Simulation summary

## GeSi$_7$ (space group Pmm2), uniaxial [001] strain of +2%
M06-2X results
theoretical E$_g$ (direct): 3.346 eV

## cesium hexafluoroaurate(V) (space group R$\bar{3}$m), (0001) biaxial strain, ε = +0.5%
SCAN+rVV10 results
strain energy: -0.151 meV per atom
avg. in-plane stress (+ = tension): 0.281 GPa

## GeSi$_3$ (space group P$\bar{6}$m2), (0001) biaxial strain, ε = -2%
GFN1-xTB (tight binding) results
strain energy: 10.43 meV per atom
avg. in-plane stress (+ = tension): -3.806 GPa

## YLaCN$_2$O$_2$ (space group P3m1), 5 GPa
HISS+SOC results
average volume per atom: 14.6 Å3/atom

## SrAgLiSi2 (space group I-4m2)
r2SCAN results
formation energy from the elements: -0.37 eV atom⁻¹

## LiTaO3 (space group Pm-3m)
HSE06 results
theoretical E$_g$ (direct): 4.637 eV
experiment: LiTaO3 (R3c): smallest direct gap 4.9 eV (298 K)

## YSH (space group P6$_3$/mmc), (11$\bar{2}$0) biaxial strain, ε = -2%
PBEsol results
remark: without LO-TO splitting
top zone-centre optical mode: 1276 cm⁻¹

## magnesium zinc sulfide (MgZn$_3$S$_4$) (space group Pmm2)
PBEsol results
remark: without LO-TO splitting
top zone-centre optical mode: 372 cm⁻¹

## MnFeO3 (space group R3)
PBEsol results
remark: doubtful
density of states within about 0.2 eV of the Fermi energy: 0.685 states/eV per atom

## barium rhodium cobalt phosphide (BaRhCoP$_2$) (space group I$\bar{4}$m2)
r2SCAN results
density of states within about 0.2 eV of the Fermi energy: 0.808 states/eV per atom

## iron disilicide (space group P4$_2$/mnm), at the lattice parameters of FeGe$_2$
r2SCAN results
mean distance to the closest neighbouring atom: 2.306 Å
average distance from the Si site to its 3 nearest neighbors: 2.310 Å

## PtAu$_2$ intermetallic (space group P$\bar{3}$m1)
OFR2 results
density of states within about 0.2 eV of the Fermi energy: 0.404 states/eV per atom
⟨v$_F$⟩: 8.219 10⁵ m/s

## cadmium(II) oxide (space group P4$_2$/mnm)
r2SCAN results
remark: without LO-TO splitting
top zone-centre optical mode: 500 cm⁻¹
experiment: CdO (rocksalt, Fm-3m): highest zone-centre phonon 262 cm⁻¹ (infrared measurements)

## gold aluminum phosphide (AuAl$_3$P$_4$) (space group P3m1)
r2SCAN results
density of states within about 0.2 eV of the Fermi energy: 0.280 states/eV per atom

## ZrLuPSe (space group R3m), at the lattice parameters of ScZrPSe
HISS results
density of states within about 0.2 eV of the Fermi energy: 0.185 states/eV per atom
⟨v$_F$⟩: 4.469 10⁵ m/s

## Rb2AsI5 (space group I4mm)
HSE06 results
theoretical electronic band gap: 2.69 eV

## CsK4CuO2Se (space group P4/mmm), -0.75% uniaxial strain along [001]
r2SCAN+D3(BJ)-ATM results
strain energy: 0.301 meV per atom
longitudinal stress in uniaxial tension (+) or compression (−): -0.454 GPa

## AlGaCu$_2$Se$_2$S$_2$ (space group P1)
PBEsol results
remark: doubtful
average high-frequency dielectric constant: 8.772
polarization-averaged long-wavelength refractive index: 2.962

## lanthanum yttrium scandium sulfide (La$_3$YSc$_4$S$_{12}$) (space group Pm)
optB88-vdW results
remark: doubtful: it includes the strain energy of another functional's geometry
formation energy from the elements: -2.33 eV atom⁻¹

## mercury tin bismuth phosphide (HgSnBiP) (space group I2$_1$2$_1$2$_1$), at the lattice parameters of HgSnBiAs
PET-OMat-S (machine-learned potential) results
frequency of the lowest Γ-point optical mode (negative values denote imaginary frequencies): 22.86 cm⁻¹

## WTi$_3$CN (space group Imm2)
r2SCAN results
ρ(300 K): 39.0 micro-ohm cm

## SnHf$_2$S$_4$Se$_2$ (space group P$\bar{3}$m1), [0001]–[1$\bar{1}$00] shear strain: +5.4%
SCAN+rVV10 results
strain energy: 1.369 meV per atom
shear stress component: 0.423 GPa

## V$_2$Ir$_3$Ga intermetallic (space group P4/mmm)
LDA (VWN) results
density of states within about 0.2 eV of the Fermi energy: 0.811 states/eV per atom

## SrAg$_2$Al$_3$ intermetallic (space group P6/mmm)
HSE06 results
B$_0$: 70 GPa